| Compound | Symmetry | System | experiment | Functional | Remark | Result |
|---|---|---|---|---|---|---|
| MgLiP (10-10) surface | #189 | 17.0 Å thick | - | HSE06@PBE | - | VBM depth below vacuum 4.29 eV |
| Mg2Si | - | (111)-oriented film, around 15 Å in thickness | - | AM05 | - | VBM depth below vacuum 3.20 eV |
| La2GeSi | Amm2 | neutral La vacancy (7-fold site), 32-atom cell | - | DFT (PBE) | - | near-Fermi-level density of states (DOS, window half-width ≈ 0.4 eV) 0.798 states/eV per atom |
| In2Ga3As4Sb (11-20) surface | #160 | 8.4 Å thick | - | DFT (LDA) | - | calculated energy gap 0.91 eV |
| TlBiSSe | #12 | - | - | SevenNet-l3i5 (machine-learned potential) | - | Hill shear modulus 16.05 GPa; E_Hill 41.91 GPa |
| CsRbPtI6 | #216 | - | - | PET-MAD-S 1.6 (machine-learned potential) | - | average volume per atom 41.4 Å³ per atom |
| KNiFeAs2 | I-4m2 | - | - | DFT (PBE) | - | average volume per atom 20.0 Å³ per atom |
| RuPdSi4 | R-3m | (11-20) surface, 8.0 Å film | - | DFT (PBEsol) | - | γ_surf 1.40 J/m² |
| WNbO4 | #187 | substitutional Sb on the Nb site, substitution level 1/4 | - | DFT (r2SCAN) | doubtful: it includes the strain energy of another functional's geometry | substitution energy E_sub 6.84 eV |
| Na2Mg2SbAs (1 1 0) surface | #51 | 6.7 Å thick | - | DFT (LDA) | - | electron affinity (EA) 3.91 eV |
| Cr2In (1 1 0) surface | #139 | 10.6 Å thick | - | DFT (LDA) | doubtful: it includes the strain energy of another functional's geometry | γ_surf 1.83 J/m² |
| Ga5AlN6 | #8 | neutral Ga vacancy (site 2 of 5), 36-atom supercell | - | DFT (PBEsol) | - | largest local magnetic moment (spin contribution) 0.418 μ_B |
| Sb2S3 | R-3m | sheet, 3 layers | - | SCAN | - | VBM depth below vacuum 5.64 eV |
| InGaN2 | #115 | - | - | PET-OMat-S+D3(BJ) (machine-learned potential) | - | average volume per atom 13.5 Å³ per atom |
| rock-salt PbSe | - | - | volume = 28.45 Å³/atom (120 K, diffraction) | rSCAN | - | average volume per atom 29.3 Å³ per atom |
| Pu2C3-type La2C3 | - | - | - | DFT (PBEsol) | - | near-Fermi-level density of states (DOS, window half-width ≈ 0.4 eV) 0.622 states/eV per atom |
| CdI2-type FeBr2 | - | - | ordered moment = 4.4 μB (CdI2-type, for Fe) | rVV10 | - | near-Fermi-level density of states (DOS, window half-width ≈ 0.2 eV) 0.987 states/eV per atom; mean Fermi speed 1.230 10⁵ m/s; near-EF spin polarization -100 %; largest local magnetic moment (spin contribution) 3.467 μ_B |
| Al2PAs | R3m | (11-20) surface, 9.9 Å film | - | PBE0@PBE | - | calculated energy gap 2.12 eV |
| GeBi2Te4 | #166 | substitutional I on the Te site (3-fold site), substitution level 1/16 | - | rev-vdW-DF2 | - | substitution energy E_sub -0.04 eV |
| AlBP2 | - | two-dimensional crystal | - | SCAN | doubtful: it includes the strain energy of another functional's geometry | mixing enthalpy ΔH_mix with respect to BP and AlP in the same 2D structure 221.3 meV/atom |
| Hf4S5Se3 | #8 | two-dimensional crystal, 1L nanosheet | - | r2SCAN+D3(BJ) | - | electron affinity (EA) 5.02 eV |
| MgZn2S3 | - | (010) film, about 12 Å thick ({110} on the underlying cubic axes), with Te for the outermost S | - | DFT (r2SCAN) | - | electron affinity (EA) 3.01 eV |
| Ga2O3 | #148 | - | Ga2O3 (C2/m): formation enthalpy = -1080 kJ/mol (298 K) | DFT (PBEsol) | - | E_form -1.89 eV atom⁻¹ |
| AlGaZnO4 | #160 | substitutional N on the O site (next to 3 Ga), 25% N substitution | - | DFT (PBE) | - | lattice parameter along the a axis 3.177 Å; unit-cell edge length c 26.52 Å; ⟨d⟩ from the doped site to its 3 NNs 1.834 Å; ΔV/V (per-atom volumes) 3.169 % |